Simulation summary

orthorhombic SnS (No. 62), nanosheet, 1 layer thick by DFT-LDA => E_vac − E_CBM 3.39 eV; vs experimental value: SnS (Pnma): electron affinity 3.65 eV (single crystal, 300 K, XPS and IPES)
wurtzite ZnTe (11-20) surface (No. 186), 8.7 Å slab by GGA-PBE => E_vac − E_CBM 3.37 eV; vs experimental value: ZnTe (F-43m): electron affinity 3.53 eV
rhombohedral Rh2O3 (0001) surface (No. 167), 6.9 Å slab by DFT-LDA => E_vac − E_CBM 4.98 eV
rutile TiO2 (100) surface, 9.2 Å slab by GGA-PBEsol => E_vac − E_CBM 5.25 eV; vs experimental value: TiO2 (rutile, P42/mnm): electron affinity 3.9 eV (approximate)
monoclinic Al4PAsSb2 (010) surface (No. 8), 8.3 Å slab by HSE => E_vac − E_CBM 3.95 eV
trigonal CaMg2Sb2 (0001) surface (No. 164), 7.5 Å slab by GGA-PBEsol => E_vac − E_CBM 2.58 eV
rhombohedral YAlO3 (11-20) surface (No. 167), 7.9 Å slab by optB88-vdW => E_vac − E_CBM 2.55 eV
monoclinic In3PAsSb (010) surface (No. 8), 6.5 Å slab by SCAN => E_vac − E_CBM 4.44 eV
monoclinic Cs2HfS3 (010) surface (No. 11), 7.7 Å slab by HSE06@PBE => E_vac − E_CBM 1.36 eV
WSSe (P-3m1), sheet, 3 layers by HSE06@PBE (remark: doubtful) => E_vac − E_CBM 4.00 eV
monoclinic FeAsS (010) surface (No. 14), 14.0 Å slab by r²SCAN (remark: doubtful) => E_vac − E_CBM 4.68 eV
trigonal GaAlTe2 (No. 156), nanosheet, number of layers: 3 by HSE06@PBE (remark: doubtful) => E_vac − E_CBM 3.74 eV
tetragonal CaLaAlO4 (100) surface (No. 107), 9.3 Å slab by vdW-DF-C09 => E_vac − E_CBM 1.60 eV
monoclinic ZrSeS2 (No. 6), nanosheet, number of layers: 2 by DFT-LDA (remark: doubtful) => E_vac − E_CBM 5.24 eV
orthorhombic WMo3O12 (No. 38), nanosheet, 1 layer thick by rev-vdW-DF2 (remark: doubtful) => E_vac − E_CBM 8.19 eV
monoclinic Bi2InSbTe6 (No. 8), nanosheet, 1 layer thick by DFT-LDA (remark: doubtful) => E_vac − E_CBM 4.97 eV
trigonal MgCd2Te3 (11-20) surface (No. 156), 4.7 Å slab by HSE06@PBE => E_vac − E_CBM 3.15 eV
cubic ZrSiO4 (110) surface (No. 216), 11.7 Å slab by HSE06@PBE => E_vac − E_CBM 3.84 eV
1T-PtSe2 (No. 164), nanosheet, number of layers: 2 by DFT-LDA => E_vac − E_CBM 4.89 eV
monoclinic LuVAs2Cl2 (No. 6), nanosheet, number of layers: 2 by vdW-DF-C09 (remark: doubtful) => E_vac − E_CBM 5.10 eV
hexagonal MoSeTe (No. 186), nanosheet, number of layers: 2 by DFT-LDA (remark: doubtful) => E_vac − E_CBM 4.81 eV
monoclinic MnPS3 (No. 12), nanosheet, 1 layer thick by HSE (remark: not the ground state) => E_vac − E_CBM 4.32 eV
In4NPAs2 (R3m), (11-20) surface, 10.2 Å film by r²SCAN => E_vac − E_CBM 4.59 eV
LiAgCl2 (P4/mmm), (110) surface, 5.3 Å film by MS2 => E_vac − E_CBM 3.40 eV